- CsCl-type nickel monosilicide: DFT-PBE density of states within about 0.2 eV of the Fermi level 0.334 states/eV per atom, mean Fermi velocity 6.679 10⁵ m/s
- 1T-titanium diselenide, ε_biax = -2.4% in the (0001) plane: LDA+SOC density of states within about 0.2 eV of the Fermi level 0.346 states/eV per atom, mean Fermi velocity 4.637 10⁵ m/s
- rhombohedral PdGeO2 in R-3m: DFT-PBEsol calculated band gap 0.0 eV
- cubic Cs2CuInCl6 in Fm-3m: PBE+D4+U calculated smallest direct gap 0.864 eV
- wurtzite indium phosphide in P63mc: vdW-DF-C09 bulk modulus 64 GPa; vs experimental value: InP (F-43m): bulk modulus 71 GPa (from measured elastic constants)
- orthorhombic PtPdSn8 in C222, +1% uniaxial strain parallel to [100]: DFT-PBE density of states within about 0.2 eV of the Fermi level 0.354 states/eV per atom, energy relative to the unstrained cell 0.596 meV/atom, uniaxial stress, positive in tension 0.829 GPa
- tetragonal HfZrO4 (HZO) in P-4m2, -2% uniaxial strain parallel to [001]: HSE06@PBE calculated smallest direct gap 6.185 eV
- MgZnO2 in R3m: DFT-r2SCAN calculated smallest direct gap 1.976 eV; vs experimental value: MgZnO2 (alloy, P63mc): band gap 4.5 eV (film)
- MoTe4Br in P-1, at 2 GPa: PBE+D3(BJ) hole mass (harmonic mean over directions) 0.446 m_e
- trigonal CsAg3O2 in P-3m1, ε_biax = -0.8% in the (0001) plane: DFT-PBE volume 27 Å³ per atom
- rhombohedral Zn3TeO6 (zinc orthotellurate) in R3: DFT-r2SCAN (remark: doubtful: it includes the strain energy of another functional's geometry) formation energy -1.4 eV per atom
- monoclinic Cs2N2O3S3 in Pm: DFT-PBEsol (remark: doubtful) electron effective mass 1.32 electron masses
- Bi2MnFeO6 in R3: SevenNet-l3i5 (machine-learned potential) lowest optical phonon at the zone centre (negative if imaginary) -194.0 cm⁻¹
- zincblende gallium nitride, +1.5% uniaxial strain parallel to [111]: GFN1-xTB (tight binding) energy relative to the unstrained cell 1.507 meV/atom, uniaxial stress, positive in tension 2.480 GPa
- trigonal NbMoS3Se in P3m1: DFT (LDA) (remark: doubtful: it includes the strain energy of another functional's geometry) formation energy -1.1 eV per atom
- rutile SnO2 in P42/mnm, at 12 GPa: DFT-PBEsol lattice constant a 4.665 Å, lattice constant c 3.185 Å, density 7.221 g/cm³, mean distance to the nearest neighbour 2.016 Å, shortest distance from Sn to its first shell of neighbours 2.016 Å, longest distance from Sn to its first shell of neighbours 2.045 Å; vs experimental value: SnO2 (rutile, P42/mnm) at ambient pressure: a = 4.74, c = 3.19 Å, density 6.85 g/cm³
- NbAs2 in I4/mmm, on the lattice of WAs2: DFT (LDA) calculated band gap 0.0 eV; vs experimental value: unstrained NbAs2 (C2/m): band gap 0 eV (a metal, no gap)
- zinc-blende ZnSe in F-43m, +2% biaxial strain in the (111) plane: WC volume 23 Å³ per atom; vs experimental value: unstrained ZnSe (F-43m): volume 22.55 Å³/atom (diffraction)
- Ti2PtNiSi2 in Pmn21: DFT-PBEsol volume 14 Å³ per atom
- trigonal GaAlN2 in P3m1: HSE06@PBE calculated band gap 3.7 eV
- AgCu3Pd2Sn2 in R3m, on the lattice of AgCu3Ni2Sn2: DFT-PBEsol density of states within about 0.2 eV of the Fermi level 0.306 states/eV per atom
- InGa4P2As3 in R3m: DFT-PBEsol volume 23 Å³ per atom
- monoclinic InGaAlP3 in Cm, -4.5% uniaxial strain parallel to [010]: DFT-PBE (remark: doubtful) mean electronic relative permittivity 9.899, long-wavelength refractive index (mean over directions) 3.146
- orthorhombic HfRu2IrO8 in Pmmm: MACE-MPA-0 (machine-learned potential) formation energy -1.6 eV per atom
- tetragonal PbSnCdTe3 in I4mm: DFT-PBEsol formation energy -0.3 eV per atom
- trigonal PtTeSe in P3m1: rev-vdW-DF2 formation energy -0.4 eV per atom
- tetragonal VAl2 in I4/mmm: DFT-r2SCAN (remark: not the ground state) magnetic moment 0.3 μB per atom
- tetragonal NaAgCl2 in P4/mmm, ε_biax = +0.8% in the (110) plane: DFT-PBE volume 23 Å³ per atom
- PtTe2 in P-3m1: r2SCAN+rVV10 (remark: without LO-TO splitting) highest zone-center phonon 169 cm⁻¹
- wurtzite gallium arsenide in P63mc: DFT-r2SCAN elastic Debye temperature 346.5 K; vs experimental value: GaAs (F-43m): Debye temperature 360 K (effective value at 300 K)
- trigonal AlCu2InO4 in P-3m1, ε_biax = -0.8% in the (0001) plane: DFT-PBEsol strain normal to the (0001) plane 0.400 %
- tetragonal BiScO3 (bismuth scandate) in P4mm: DFT (LDA) calculated smallest direct gap 2.086 eV